Simulation summary

PET-OMat-S (machine-learned potential) run on wurtzite beryllium sulfide, at 16 GPa finished: volume = 12.7 Å³/atom
BEEF-vdW run on zinc-blende mercury telluride, -3% biaxial strain in the (001) plane finished: energy relative to the unstrained cell = 6.580 meV/atom, mean in-plane stress, positive in tension = -0.949 GPa
PBEsol run on cubic ordered MgTe0.25Se0.75 in P-43m finished: longitudinal speed of sound in a polycrystal = 4.297 km/s, transverse speed of sound in a polycrystal = 2.029 km/s, elastic Debye temperature = 224.3 K
r2SCAN run on tetragonal BiOSe in I4/mmm, +2% uniaxial strain along [001], other dimensions held finished: calculated smallest direct gap = 0.816 eV
WC run on monoclinic ordered Cs0.5Rb0.5HS in Pm, -0.75% biaxial strain in the (100) plane finished: calculated band gap = 3.03 eV
PBEsol+D3(BJ) run on B2NP in Pmn21, at 12 GPa finished: calculated band gap = 0.00 eV
r²SCAN+rVV10+SOC run on MgSiF6 in Fm-3m finished: energy of formation = -3.63 eV/atom
HISS run on HfZr2Pd in P4/mmm finished: volume = 20.7 Å³/atom
LDA run on AgIn3As2Te2 in P-4m2 finished: energy of formation = -0.19 eV/atom
PBEsol run on trigonal ordered CdS0.5Se0.25Te0.25 in P3m1 finished: energy of formation = -0.53 eV/atom
optB86b-vdW run on trigonal Al3BN2Sb2 in P3m1 finished: volume = 16.5 Å³/atom
r2SCAN run on alpha-diplatinum silicide, -1.2% biaxial strain in the (100) plane finished: density of states within about 0.2 eV of the Fermi level = 0.248 states/eV per atom, mean Fermi velocity = 10.49 10⁵ m/s, energy relative to the unstrained cell = 3.808 meV/atom, mean in-plane stress, positive in tension = -3.161 GPa
PBEsol run on Sc4InN5 in Immm finished: calculated band gap = 0.53 eV
r2SCAN run on La2Ni3Sn in P-6m2, on the lattice of La2Ni3Ge finished: resistivity times mean free path, ρλ (along c) = 29.03 10⁻¹⁶ Ω m²
PBEsol run on Cd2Zn3O5 in Cm, -2.4% uniaxial strain along [100] finished: volume = 13.2 Å³/atom
HSE06 run on cubic AgCo7 in Fm-3m, on the lattice of Co7Cu finished: lowest optical phonon at the zone centre (negative if imaginary) = 124.9 cm⁻¹
r2SCAN run on cubic ordered LiMg0.5Cd0.5 in Fm-3m, on the lattice of Li2MgIn finished: density of states within about 0.2 eV of the Fermi level = 0.334 states/eV per atom, mean Fermi velocity = 10.46 10⁵ m/s, Drude plasma energy (mean over directions) = 7.380 eV, resistivity times mean free path, ρλ (mean over directions) = 9.943 10⁻¹⁶ Ω m²
vdW-DF3-opt2 run on TiSSe in Pmn21 finished: density of states within about 0.4 eV of the Fermi level = 0.301 states/eV per atom
SevenNet-l3i5 (machine-learned potential) run on trigonal Bi2CoO6 in P-31m, +2.4% uniaxial strain along [0001] finished: energy relative to the unstrained cell = 1.771 meV/atom, uniaxial stress, positive in tension = 1.755 GPa
MS0 run on trigonal HfPtS4 in P-3m1 (remark: doubtful: it includes the strain energy of another functional's geometry) finished: energy of formation = -1.01 eV/atom
r2SCAN run on orthorhombic Mg2N3P in Cmc2_1, +1% uniaxial strain along [001] finished: calculated band gap = 4.29 eV; vs measured: unstrained Mg2N3P (Cmc21): band gap 5.0 eV (powder, diffuse reflectance)
r2SCAN run on tetragonal CuHfSc2 in P4/mmm finished: energy of formation = -0.09 eV/atom
r2SCAN run on rhombohedral BBr2Cd2O3Rb in R32 finished: density = 3.562 g/cm³, mean distance to the nearest neighbour = 2.053 Å, lattice constant a = 5.271 Å, lattice constant c = 30.74 Å, mean distance from the Cd site to its 3 nearest neighbours = 2.172 Å
B1WC run on orthorhombic BaP in Immm finished: calculated band gap = 1.12 eV